formula	symmetry	theory	remark	Pugh's ratio B/G	speed of longitudinal sound waves [km s⁻¹]	v_t [km s⁻¹]	average sound velocity [km s⁻¹]	Debye temperature [K]	κ_ph,min [W/m-K]	experiment
Cs₂AgSbCl₆ double perovskite	Fm3̄m, no. 225	r2SCAN+rVV10	-	2.59	3.53	1.78	2.00	191	0.41	-
Ca₃TeO₆	R3, no. 146	r2SCAN	-	1.90	6.73	3.74	4.17	522	1.4	-
Ca₂Au₃In₄	Pnma, no. 62	r2SCAN	metallic, and in good metals electrons carry most of the heat	3.05	3.30	1.58	1.77	185	0.44	-
BaIr4Si4	I4/m	r2SCAN	metallic, and in good metals electrons carry most of the heat	2.73	4.86	2.41	2.71	310	0.80	-
ScRu4Ge3	I4/mmm	r2SCAN	metallic, and in good metals electrons carry most of the heat	2.38	5.86	3.04	3.41	420	1.1	-
Y₅Cr₂C₇	Cmmm, no. 65	r2SCAN	metallic, and in good metals electrons carry most of the heat	1.68	6.43	3.71	4.12	507	1.3	-
Y₂Ru₃Pd	R3̄m, no. 166	r2SCAN	metallic, and in good metals electrons carry most of the heat	2.97	5.13	2.48	2.78	317	0.82	-
V₃O₄F₂	Pc, no. 7	r2SCAN+U	-	2.16	8.14	4.35	4.86	659	1.9	-
La₉Ru₄In₅	I4/mmm, no. 139	r2SCAN	metallic, and in good metals electrons carry most of the heat	2.41	3.36	1.74	1.95	192	0.42	-
Ca₂Pt₂AlSn₃	Cm, no. 8	r2SCAN	metallic, and in good metals electrons carry most of the heat	1.80	3.92	2.21	2.46	262	0.59	-
Sc₂GeP	Cmcm, no. 63	r2SCAN	metallic, and in good metals electrons carry most of the heat	1.52	6.58	3.89	4.31	481	1.1	-
Y₂IrSi	P2₁/m, no. 11	r2SCAN	metallic, and in good metals electrons carry most of the heat	3.23	4.28	2.00	2.26	239	0.58	-
C14 MgCo2	P63/mmc	r2SCAN	metallic, and in good metals electrons carry most of the heat	2.25	5.73	3.03	3.38	426	1.2	-
La₂Ag₄ZnAl₃	P4̄m2, no. 115	r2SCAN	metallic, and in good metals electrons carry most of the heat	3.43	4.09	1.88	2.11	227	0.57	-
ordered InAs₀.₈₇₅P₀.₁₂₅	F4̄3m, no. 216	r2SCAN+rVV10	-	2.10	4.27	2.30	2.57	253	0.54	-
NaBaBi	P6̄2m, no. 189	r2SCAN+rVV10	-	1.41	3.05	1.84	2.04	183	0.34	-
σ-Ni₂P₂O₇	P2₁/c, no. 14	r2SCAN+U	-	1.88	7.45	4.16	4.63	631	1.8	-
Rb₂NpF₈	I4/mmm, no. 139	r2SCAN	-	3.40	2.52	1.16	1.30	138	0.34	-
Sr2ZnSb2	Cmc21	r2SCAN+rVV10	-	1.72	3.65	2.09	2.32	218	0.43	Sr2ZnSb2 (P63/mmc): longitudinal speed of sound = 3.767 km/s (polycrystal, 295 K, ultrasonic pulse), transverse speed of sound = 2.174 km/s (polycrystal, 295 K, ultrasonic pulse), Debye temperature = 227 K (polycrystal, from elastic constants, from room-temperature ultrasonic sound velocities)
SrLaMnN₄	P2₁/m, no. 11	r2SCAN	-	2.33	4.66	2.43	2.72	324	0.85	-
SrY₂In₂	P4/mbm, no. 127	r2SCAN	metallic, and in good metals electrons carry most of the heat	1.68	3.97	2.29	2.54	241	0.48	-
YbPdSn2	Cmcm	r2SCAN	metallic, and in good metals electrons carry most of the heat	2.71	3.43	1.71	1.91	201	0.47	-
ordered Sr₀.₅Ca₀.₅Y₂S₄	R3m, no. 160	r2SCAN+rVV10	-	4.03	5.05	2.18	2.46	243	0.58	-
Ba₂Re₆S₁₁	R3̄c, no. 167	r2SCAN	-	1.86	3.83	2.14	2.38	258	0.60	-